Computed values

According to r²SCAN+rVV10, a sheet of FeTa2S6 (space group C2/m) (2 ML) has a cleavage energy E_cl of 0.37 J/m^2.
According to HISS, the (010) surface of Pd3AgTe (space group P21/m) (9.4 Å film) has a DOS within ~0.2 eV of E_F of 0.267 states/eV per atom.
According to HSE, the (001) surface of ordered LiTe0.5S1.5 (space group P21/c) (7.7 Å slab) has a calculated smallest valence-to-conduction band gap at the same k-point of 2.039 eV. In the lab, bulk LiTe0.5S1.5 (P21/c) shows an optical gap of 1.95 eV (at an unstated temperature, from the optical absorption spectrum).
According to r²SCAN, the (110) surface of Mg3Sc4Ru (space group P4/mmm) (4.5 Å slab) has a surface energy σ of 1.21 J/m^2.
At the MS-PBEl level, Zr-site Hf (8-fold site) in Zr5Pt3 (space group P63/mcm) (1 out of 20) shows a DOS within ~0.4 eV of E_F of 0.983 states/eV per atom.
According to rVV10, a neutral Si-on-Co antisite in FeCoHfSi2 (space group I-4m2) (25 atoms/cell) has a DOS within ~0.4 eV of E_F of 0.551 states/eV per atom.
According to GGA-PBEsol, rhombohedral double perovskite Ba2BiSbO6 has a formation enthalpy of -2.17 eV/atom.
At the r²SCAN+rVV10 level, the (11-20) surface of TaFeB4 (space group P6/mmm) (7.7 Å film) (remark: doubtful: it includes the strain energy of another functional's geometry) shows a surface energy σ of 2.77 J/m^2.
At the vdW-DF3-opt1 level, a neutral Pt-on-Sb antisite in LiMgPtSb (space group F-43m) (32-atom supercell, elemental reference states) shows an E_f of -0.41 eV.
According to LDA, U2Fe2Sn (space group P4/mbm) (remark: doubtful: the average over energy may be far from the value at the Fermi level itself, and can even change the other way) has a DOS within ~0.4 eV of E_F of 1.503 states/eV per atom.
At the HSE level, Ti-site Pb in MAX-phase Ti2GaN (x_Pb = 25%) shows a DOS within ~0.4 eV of E_F of 0.363 states/eV per atom.
According to GGA-PBEsol, In substituting for Al (site 1 of 6) in RuCu3Al6 (space group P3m1) (1 in 18) has a DOS within ~0.4 eV of E_F of 0.219 states/eV per atom.
At the HISS+SOC level, the (110) surface of RbAg3Te2 (space group C2/m) (4.3 Å slab) shows a calculated bandgap of 2.89 eV.
At the HSE level, the (10-10) surface of Fe5Sn (space group P-3m1) (14.2 Å film) shows a work function φ of 3.59 eV.
At the HSE level, Ba2Pt6SiAs (space group R-3m) (remark: doubtful: it includes the strain energy of another functional's geometry) shows a formation enthalpy of -0.87 eV/atom.
At the r²SCAN+SOC level, the (001) surface of TiTa5W6 (space group Immm) (13.6 Å slab) shows a surface energy σ of 3.05 J/m^2.
At the GGA-PBEsol level, Ge-site Si in TiRh4Zn2Ge (space group P4/mmm) (1 out of 4) shows a DOS within ~0.4 eV of E_F of 0.336 states/eV per atom.
According to LDA, a sheet of indium trichloride (InCl3) has a VBM depth below vacuum of 8.23 eV.
According to GGA-PBEsol, K3Au3As2 (space group R-3m) has a calculated bandgap of 0.85 eV.
At the PBEsol0 level, ordered Ba0.5Sr2.5SnTe4 (space group Amm2) shows a calculated bandgap of 2.04 eV.
According to r²SCAN, a neutral W-on-Te antisite (site 4 of 4) in Nb2WSe2Te4 (space group P3m1) (36 atoms/cell) has a DOS within ~0.4 eV of E_F of 0.460 states/eV per atom.
At the PET-OMAD-S (machine-learned potential) level, the (11-20) surface of LiAgC2 (space group P-6m2) (5.6 Å slab) shows a surface energy σ of 0.26 J/m^2.
At the HSE level, a neutral interstitial H atom in hafnium germanate (HfGeO4) (space group I41/amd) (36 atoms/cell) shows a calculated maximum gap around the Fermi energy of 3.391 eV, a calculated electronic gap between occupied and empty levels of 1.817 eV, a total spin moment per cell of 1 μB and a maximum local spin moment of 0.157 μB.
At the PBEsol+DMFT level, the (001) surface of NbNiAs (space group Pnma) (7.2 Å slab) shows a calculated bandgap of 0.00 eV.